With DFT-PBE, we obtain for Li4AgCl5 in R-3m (+2% uniaxial strain along [11-20]) a volume of 18.3 Å³ per atom. Calculations on Cr3C2N in P-62m (+1.6% biaxial strain parallel to (0001)) with SCAN (remark: doubtful) yield a DOS near EF (about ±0.2 eV) of 0.380 states/eV per atom, an E_strain of 9.312 meV atom⁻¹ and a mean in-plane stress (negative in compression) of 11.59 GPa. With DFT-PBE, we obtain for GeSb2S4 in I-4m2 an a-axis lattice constant of 5.496 Å, a unit cell dimension c of 10.89 Å, a theoretical density of 4.486 g/cm³ and an average nearest-neighbor distance of 2.722 Å. With DFT-PBEsol, we obtain for thortveitite-type In2Si2O7 (+1.2% [100] uniaxial strain) (remark: doubtful) a hole conductivity effective mass (directional harmonic mean) of 1.970 m₀. Calculations on alpha-B (+1.5% [1-100] uniaxial strain) with PBE0@PBE yield a computed smallest direct gap of 3.064 eV. In experiments on B (amorphous), the smallest direct gap is 1.38 eV (film, from spectral dependence of imaginary permittivity, optical constants). Calculations on IrPdSi2 in P2_1/m with SCAN yield a DOS near EF (about ±0.2 eV) of 0.218 states/eV per atom. Calculations on θ-Ni2Si in P63/mmc with DFT-PBEsol yield a volume of 10.6 Å³ per atom. In the lab, it shows a volume of 10.51 Å³/atom (diffraction). Calculations on GeSiC2 in P-6m2 with GW (G₀W₀@PBE) yield a computed smallest direct gap of 2.219 eV. Calculations on Ag6MnO4 in P42/nmc with PBE+U yield an a-axis lattice constant of 7.621 Å and a unit cell dimension c of 5.956 Å. With PBE+D3(BJ), we obtain for Al4Se3S in P3m1 (-3% biaxial strain parallel to (0001)) a strain perpendicular to the (0001) plane of 1.519 %. With DFT-PBEsol, we obtain for CdGaSe2Br in P2/m an a-axis lattice constant of 4.483 Å, a b-axis lattice constant of 3.683 Å, a unit cell dimension c of 8.080 Å, a theoretical density of 5.299 g/cm³, an average nearest-neighbor distance of 2.601 Å and a β angle of the conventional unit cell of 99.44 °. With DFT-HSE06, we obtain for RbAu in Pm-3m (lattice parameters set to CsAu values) a computed Eg of 0.84 eV. Calculations on PtNi4Zn5 in C2/m (+1.5% uniaxial strain along [100]) with PET-OMat-S (machine-learned potential) yield a volume of 12.7 Å³ per atom. Calculations on HfZrSi4 in Pmma (-0.5% biaxial strain parallel to (010)) with PET-OMAD-S (machine-learned potential) yield an E_strain of 0.572 meV atom⁻¹ and a mean in-plane stress (negative in compression) of -1.127 GPa. With DFT-PBE, we obtain for Co2NiAgAl4 in Pmmm (-1.5% uniaxial strain along [100]) a DOS near EF (about ±0.2 eV) of 0.394 states/eV per atom, a spin polarisation near the Fermi level of 9.17 % and a largest local spin magnetic moment μ_spin of 0.547 μB. Calculations on ZrSi5N8 in I-4 (+0.75% biaxial strain parallel to (001)) with DFT (LDA) yield a computed Eg of 3.31 eV. With revPBE, we obtain for Y2O3 in R-3 (at 2 GPa) (remark: doubtful: it includes the strain energy of another functional's geometry) an enthalpy difference with respect to the R-3c structure of 57.48 meV atom⁻¹. Calculations on rocksalt ZrC in Fm-3m with PET-OMat-S (machine-learned potential) (remark: without LO-TO splitting) yield a highest Γ-point phonon frequency of 360 cm-1. As measured, ZrC (Fm-3m) has a zone-centre TO phonon of 13 THz (zone-centre optical mode, TO and LO not distinguished). With r2SCAN+rVV10, we obtain for Sn2Ge2SeSTe2 in Pm (-3% biaxial strain parallel to (001)) a mean in-plane stress (negative in compression) of -2.597 GPa. Calculations on Sr2HfZrO6 in Pmm2 with DFT-PBE (remark: doubtful: it includes the strain energy of another functional's geometry) yield an E_form of -3.33 eV atom⁻¹. With revPBE, we obtain for La2MoN2O2 in P-6m2 a magnetization M of 0.16 μB/atom. Calculations on GeSi3C4 in R3m (at 10 GPa) with DFT-PBEsol yield a relative volume variation of -5.242 %. With DFT-PBE, we obtain for TaNbSe5 in Pm a volume of 28.8 Å³ per atom. Calculations on LiLaMo2O8 in I-4 (at 4 GPa) with DFT-PBE (remark: doubtful) yield a hole conductivity effective mass (directional harmonic mean) of 2.086 m₀. Calculations on Ge2Si3 in C2/m with DFT-PBEsol yield an E_form of 0.01 eV atom⁻¹. With rSCAN, we obtain for TaNbWC3 in P3m1 (-2.25% [0001] uniaxial strain) a DOS near EF (about ±0.2 eV) of 0.371 states/eV per atom. Calculations on In6As5N in P31m (+2.4% biaxial strain parallel to (0001)) with DFT-r2SCAN yield an E_strain of 11.49 meV atom⁻¹ and a mean in-plane stress (negative in compression) of 2.989 GPa. Calculations on Si2N2O in Cmc21 (-2.4% biaxial strain in the (001) plane) with PBEsol+D3(BJ) yield a hole conductivity effective mass (directional harmonic mean) of 1.776 m₀, an E_strain of 10.99 meV atom⁻¹ and a mean in-plane stress (negative in compression) of -6.198 GPa. Calculations on TiWSi4 in Amm2 (+2% uniaxial strain along [100]) with DFT-PBEsol yield a DOS near EF (about ±0.2 eV) of 0.518 states/eV per atom, an E_strain of 2.713 meV atom⁻¹ and an applied uniaxial stress (σ > 0 for tension) of 3.063 GPa. With HSEsol, we obtain for an ultrathin sheet of P2Se3 (uniaxial strain of -1% in the sheet plane, transverse to the shortest primitive vector) a computed Eg of 2.64 eV. With DFT-r2SCAN, we obtain for SrPbTi2O6 in P4/mmm an a-axis lattice constant of 3.920 Å, a unit cell dimension c of 7.847 Å, a theoretical density of 6.701 g/cm³ and an average nearest-neighbor distance of 2.118 Å. With DFT-PBEsol, we obtain for Ga2AlPSb2 in P3m1 an E_form of -0.14 eV atom⁻¹.